Computed values

Within DFT (LDA), TiTaWMo in Cmm2 is found to have a cell volume per atom of 15.7 Å³/atom.
Within PET-MAD-S 1.6 (machine-learned potential), CaMgZn2In in I-4m2 is found to have a cell volume per atom of 21.9 Å³/atom.
Within DFT-PBEsol, rhombohedral Ca$_3$Al$_2$Te$_6$ in R3 is found to have a cell volume per atom of 36.6 Å³/atom.
monoclinic Ba$_2$N$_2$Cl in C2/c was studied in DFT-HSE06, where its cell volume per atom equals 23.8 Å³/atom.
Within EAM (force field), WCu4 in R-3m is found to have a cell volume per atom of 13.6 Å³/atom.
HgGa4Sb4Te in R3m (-2% uniaxial strain along [11-20]) was studied in DFT-r2SCAN, where its cell volume per atom equals 29.7 Å³/atom.
Within DFT-HSE06, tetragonal MnZn$_3$Te$_4$ in P-42m (+0.8% biaxial strain in the (110) plane) is found to have a cell volume per atom of 30.2 Å³/atom.
Within DFT-r2SCAN, tetragonal WNbSi$_2$ in P4mm is found to have a cell volume per atom of 14.8 Å³/atom.
tetragonal MgCdGe$_2$P$_4$ in I-4 was studied in DFT (LDA), where its cell volume per atom equals 21.4 Å³/atom.
monoclinic YLuSi$_2$O$_7$ in C2 was studied in DFT (LDA), where its cell volume per atom equals 12.4 Å³/atom.
Within OFR2, rhombohedral Zn$_3$MoO$_6$ in R3 is found to have a cell volume per atom of 10.8 Å³/atom.
cubic LaYAuZn in F-43m was studied in DFT-PBEsol, where its cell volume per atom equals 24.0 Å³/atom.
Measurements on CoFe (Pm-3m) find a volume of 11.66 Å³/atom (diffraction). B2 CoFe in Pm-3m was studied in rev-vdW-DF2, where its cell volume per atom equals 11.2 Å³/atom.
trigonal MgYAlPb$_2$ in P3m1 was studied in PET-OMat-S (machine-learned potential), where its cell volume per atom equals 27.8 Å³/atom.
orthorhombic PdPt$_5$Ag$_2$ in Immm was studied in DFT-PBEsol, where its cell volume per atom equals 15.2 Å³/atom.
tetragonal ZnZr$_2$Ti in P4/mmm was studied in DFT-r2SCAN, where its cell volume per atom equals 19.5 Å³/atom.